{"formula": "Ba2ZrSnO6", "sg": "Fm-3m", "xc": "rigid-ion Morse (force field)", "average volume per atom [Å3/atom]": 14}
{"formula": "(0001)-oriented hcp palladium surface", "sg": "P6_3/mmc", "case": "d_slab = 11.4 Å", "observed": "Pd (fcc, Fm-3m): mean surface energy = 2.1 J/m²", "xc": "r2SCAN meta-GGA", "remark": "doubtful: it includes the strain energy of another functional's geometry", "surface energy per unit area [J m⁻²]": 1.4}
{"formula": "Hf4Al2CN", "sg": "P-3m1", "case": "neutral C_N, calculated in a cell of 32 atoms", "xc": "DFT (PBEsol)", "N(E) within ~0.4 eV of EF [states/eV per atom]": 0.335}
{"formula": "SbNiO3", "sg": "R3", "case": "neutral Sb vacancy (site 2 of 2), 40-atom cell, from the pure elements", "xc": "DFT-LDA", "remark": "doubtful: it includes the strain energy of another functional's geometry", "defect formation enthalpy ΔHf [eV]": 3.1}
{"formula": "(11-20)-oriented V2CSi surface", "sg": "R-3m", "case": "d_slab = 8.6 Å", "xc": "DFT (PBEsol)", "N(E) within ~0.2 eV of EF [states/eV per atom]": 0.774}
{"formula": "(010)-oriented Sb4Se3Te3 surface", "sg": "C2/m", "case": "d_slab = 8.3 Å", "xc": "HSE06 hybrid DFT", "theoretical lowest direct band-gap energy E_dir [eV]": 1.506}
{"formula": "TaSSe", "sg": "P6_3mc", "case": "two-dimensional structure, 1-layer", "xc": "DFT-LDA", "remark": "doubtful", "electron work function [eV]": 5.9}
{"formula": "MgInAlO4", "sg": "R3m", "xc": "DFT (PBEsol)", "lowest optical-branch frequency at the BZ center (negative for an imaginary mode) [cm⁻¹]": 117.5, "average high-frequency dielectric constant": 3.642, "polarization-averaged long-wavelength refractive index": 1.908, "Δn (ne − no)": -0.092}
{"formula": "potassium iodide", "sg": "Pm-3m", "case": "Br_I, 1/16 substitution", "observed": "undoped KI (rocksalt, Fm-3m): band gap = 6.2 eV", "xc": "HSE06@PBE", "theoretical maximum bandgap in the neighbourhood of the Fermi energy [eV]": 4.351, "theoretical E_LUMO − E_HOMO [eV]": 4.351}
{"formula": "GaAl4As5", "sg": "I-4", "xc": "PET-MAD-S 1.6+D3(BJ) (machine-learned potential)", "formation energy [eV per atom]": -0.6}
{"formula": "Sr3As2O8", "sg": "R-3m", "case": "neutral V_O (2-fold site), supercell size: 52 atoms, reference: pure elements", "xc": "r2SCAN meta-GGA", "defect formation enthalpy ΔHf [eV]": 3.0}
{"formula": "ScInZr2N4", "sg": "R3m", "xc": "DFT-LDA", "N(E) within ~0.4 eV of EF [states/eV per atom]": 0.176}
{"formula": "(0001)-oriented 2H-silver surface", "case": "d_slab = 19.1 Å", "observed": "Ag (Fm-3m): mean surface energy = 1.14 J/m² (crystal-vapor)", "xc": "EAM (force field)", "surface energy per unit area [J m⁻²]": 0.6}
{"formula": "anatase (titanium dioxide)", "case": "(110) surface, d_slab = 4.0 Å", "observed": "bulk TiO2 (anatase, I41/amd): band gap = 3.2 eV", "xc": "HSE06 hybrid DFT", "theoretical energy gap [eV]": 3.5}
{"formula": "GeSi7", "sg": "Pmm2", "case": "Ga_Ge, 1/4 substitution", "xc": "PET-OMAD-S (machine-learned potential)", "energy of substitution [eV]": 0.3}
{"formula": "InSbTe3", "sg": "R3m", "xc": "revPBE+D3(BJ)", "remark": "doubtful: it includes the strain energy of another functional's geometry", "formation energy [eV per atom]": -0.2}
{"formula": "Zn3In2Te6", "sg": "P3m1", "case": "Ge_In (4-fold site), 1/6 substitution", "xc": "PBEsol0", "theoretical maximum bandgap in the neighbourhood of the Fermi energy [eV]": 0.525, "theoretical E_LUMO − E_HOMO [eV]": 0.000}
{"formula": "(0001)-oriented alpha-quartz silica surface", "case": "d_slab = 7.4 Å", "observed": "SiO2 (quartz, P3121): mean surface energy = 0.78 J/m² (powder)", "xc": "PBE+D3", "remark": "doubtful: it includes the strain energy of another functional's geometry", "surface energy per unit area [J m⁻²]": 2.2}
{"formula": "MnNi2TiO6", "sg": "R3", "case": "Co_Ni (site 1 of 2), 1/8 substitution", "xc": "DFT (PBEsol)", "remark": "doubtful", "energy of substitution [eV]": 0.1}
{"formula": "La4CuNiO8", "sg": "Cmmm", "xc": "PBE+U", "remark": "doubtful", "average volume per atom [Å3/atom]": 15}
{"formula": "MoCoSi", "sg": "F-43m", "xc": "SevenNet-0 (machine-learned potential)", "B0 [GPa]": 183}
{"formula": "FePt2Ni", "sg": "P4/mmm", "case": "(110) surface, 3.8 Å film", "xc": "DFT-LDA", "magnetization M [Bohr magnetons per atom]": 1.2}
{"formula": "LaYNb2O8", "sg": "C2", "case": "Re_Nb (site 2 of 2), 1/4 substitution", "xc": "DFT (PBEsol)", "remark": "doubtful", "energy of substitution [eV]": 5.3}
{"formula": "RuPd4AlI2", "sg": "I4/mmm", "xc": "LDA (VWN)", "theoretical energy gap [eV]": 0.0}
{"formula": "cuprous chromite", "sg": "C2/m", "case": "Sn_Cr, 1/8 substitution", "xc": "DFT (PBEsol)", "unit-cell parameter a [Å]": 5.044, "b-axis lattice constant [Å]": 3.000, "unit-cell parameter c [Å]": 5.996, "average of the 6 shortest interatomic distances from the doping site [Å]": 2.091, "atomic volume change ΔΩ/Ω0 [%]": 4.024}
{"formula": "(010)-oriented NaLi2Sc3N3Cl3 surface", "sg": "Cm", "case": "d_slab = 15.0 Å", "xc": "r2SCAN meta-GGA", "VBM depth below vacuum [eV]": 5.1}
{"formula": "FeNiGe2", "sg": "Pmn2_1", "xc": "PET-OMat-S (machine-learned potential)", "B0 [GPa]": 138}
{"formula": "AlOCl", "sg": "Pmmn", "case": "P substituting for O, 1 in 8", "xc": "r2SCAN+D4", "total spin magnetic moment of the cell [Bohr magnetons]": 1, "maximum atom-resolved spin moment [Bohr magnetons]": 0.318}
{"formula": "WNiSi", "sg": "Amm2", "xc": "DFT (PBEsol)", "unit-cell parameter a [Å]": 7.599, "b-axis lattice constant [Å]": 4.798, "unit-cell parameter c [Å]": 8.018}
{"formula": "Cs2ZrF6", "sg": "P-3m1", "case": "(10-10) surface, 21.4 Å film", "xc": "HSE06@PBE", "electron affinity χ [eV]": 0.5}
{"formula": "1T-PtSSe", "case": "two-dimensional structure, 1-layer", "xc": "PBE+D3(BJ)", "formation energy [eV per atom]": -0.3}
{"formula": "monoclinic Li2ZrO3", "sg": "C2/c", "case": "(010) surface, 4.5 Å film", "observed": "bulk Li2ZrO3 (C2/c): smallest direct gap = 5.5 eV (powder, UV-vis diffuse reflectance)", "xc": "HSE06@PBE", "theoretical lowest direct band-gap energy E_dir [eV]": 3.637}